{"compound": "CrNi5Pd2", "space_group": "I4/mmm", "method": "DFT (r2SCAN)", "unscreened Drude ħω_p [eV]": 4.52, "lowest of the three principal unscreened plasma energies [eV]": 3.45, "plasmonic quality factor −ε1/ε2 at 633 nm": 0.63, "solar absorptance of an opaque sample [%]": 28, "visible light transmittance of a 10 nm film [%]": 18, "bandwidth of hyperbolic dispersion [eV]": 0.00}
{"compound": "CsNdP4O12", "space_group": "P21", "method": "DFT (r2SCAN)", "me* (12° from [101]) [m_e]": 0.56, "me* along [10−1] [m_e]": 0.58, "electron m* (∥ b) [m_e]": 0.58}
{"compound": "Sc3Pd12Sn", "space_group": "P4/mmm", "method": "DFT (r2SCAN)", "volume-specific absorption cross-section σ_abs/V of a small sphere in H₂O (400–700 nm) [μm²/μm³]": 10, "volume-specific absorption cross-section σ_abs/V of a small sphere in H₂O (700–1350 nm) [μm²/μm³]": 4.7}
{"compound": "C11H14N4", "space_group": "P-1", "method": "r²SCAN+rVV10", "electron density-of-states effective mass [m_e]": 10, "conduction band effective density of states Nc at 300 K [per cm³]": 8.4e+20, "gap to the next-higher conduction band [eV]": 0.10, "effective hole mass [m_e]": 7.9, "valence-band density-of-states effective mass [m_e]": 8.5, "Nv at 300 K [per cm³]": 6.2e+20}
{"compound": "rhombohedral ordered Cs0.375Rb0.625H", "space_group": "No. 166", "method": "r²SCAN+rVV10", "basal-plane hole effective mass [m_e]": 0.98, "c-axis hole mass mh,c [m_e]": 0.87}
{"compound": "trigonal Cs2Sb2B2O7", "space_group": "No. 164", "method": "r²SCAN shifted to the HSE06 gap", "static refractive index n(0)": 1.88, "high-frequency dielectric constant": 3.53, "refractive index at 589 nm": 1.93, "long-wavelength birefringence": 0.115, "birefringence Δn at 589 nm": 0.144, "constringence": 23}
{"compound": "orthorhombic InGa2N3", "space_group": "No. 36", "method": "DFT (r2SCAN)", "44 component of the elastic stiffness tensor in Voigt notation [GPa]": 81.9, "55 component of the elastic stiffness tensor in Voigt notation [GPa]": 78.9, "66 component of the elastic stiffness tensor in Voigt notation [GPa]": 89.5}
{"compound": "orthorhombic ThCoGa4", "space_group": "No. 63", "method": "DFT (r2SCAN)", "occupation n_6d per Th atom": 2.9, "normalized first moment of the occupied Th 6d projected density of states about EF [eV]": -2.99, "occupation n_5f per Th atom": 0.6, "normalized first moment of the occupied Th 5f projected density of states about EF [eV]": -1.50, "occupation n_3d per Co atom": 8.0, "normalized first moment of the occupied Co 3d projected density of states about EF [eV]": -1.64}
{"compound": "tetragonal LaTiGe", "space_group": "No. 139", "method": "DFT (r2SCAN)", "ε1 at 633 nm": 5.0, "imaginary part of the dielectric constant at a wavelength of 633 nm": 17}
{"compound": "tetragonal SrPd2As2", "space_group": "No. 129", "method": "DFT (r2SCAN)", "remark": "metallic, and in good metals electrons carry most of the heat", "Pugh's ductility index (B/G)": 3.18, "vl [km/s]": 4.27, "sound velocity vT (shear mode) [km/s]": 2.01, "mean acoustic wave velocity [km/s]": 2.26, "Debye temperature [K]": 248, "κL,min [W m⁻¹ K⁻¹]": 0.63, "experiment": "SrPd2As2 (ThCr2Si2-type, collapsed tetragonal, I4/mmm): Debye temperature 298 K (single crystal, calorimetric, low-temperature heat capacity)"}
{"compound": "tetragonal PdGeRuO6", "space_group": "No. 102", "method": "DFT (r2SCAN)", "computed smallest valence-to-conduction band separation at the same k-point [eV]": 0.53}
{"compound": "trigonal SrAu2ZnGa2", "space_group": "No. 164", "method": "DFT (r2SCAN)", "magnitude of the Zn quadrupole coupling constant [MHz]": 6.85, "highest-frequency Zn NQR line [MHz]": 2.05, "principal component of the electric field gradient at the gallium site [×10²¹ V/m²]": 6.16, "η of the EFG at Ga": 0.00, "magnitude of the Ga quadrupole coupling constant [MHz]": 25.5, "highest-frequency Ga NQR line [MHz]": 12.7}
{"compound": "hexagonal CrV4S8", "space_group": "No. 194", "method": "DFT (r2SCAN)", "Pugh's ductility index (B/G)": 1.06, "vl [km/s]": 6.09, "sound velocity vT (shear mode) [km/s]": 3.94, "mean acoustic wave velocity [km/s]": 4.32, "Debye temperature [K]": 507, "κL,min [W m⁻¹ K⁻¹]": 1.2}
{"compound": "cubic Co2AuS4", "space_group": "No. 227", "method": "DFT (r2SCAN)", "volume-specific absorption cross-section σ_abs/V of a small sphere in H₂O (400–700 nm) [μm²/μm³]": 16, "volume-specific absorption cross-section σ_abs/V of a small sphere in H₂O (700–1350 nm) [μm²/μm³]": 3.8}
{"compound": "RbBe2PuF8", "space_group": "R32", "method": "hybrid DFT (HSE06)", "computed energy gap [eV]": 3.8}
{"compound": "CaHfIr2", "space_group": "P4/mmm", "method": "DFT (r2SCAN)", "worst-axis ρ0λ [×10⁻¹⁶ Ω m²]": 17.9}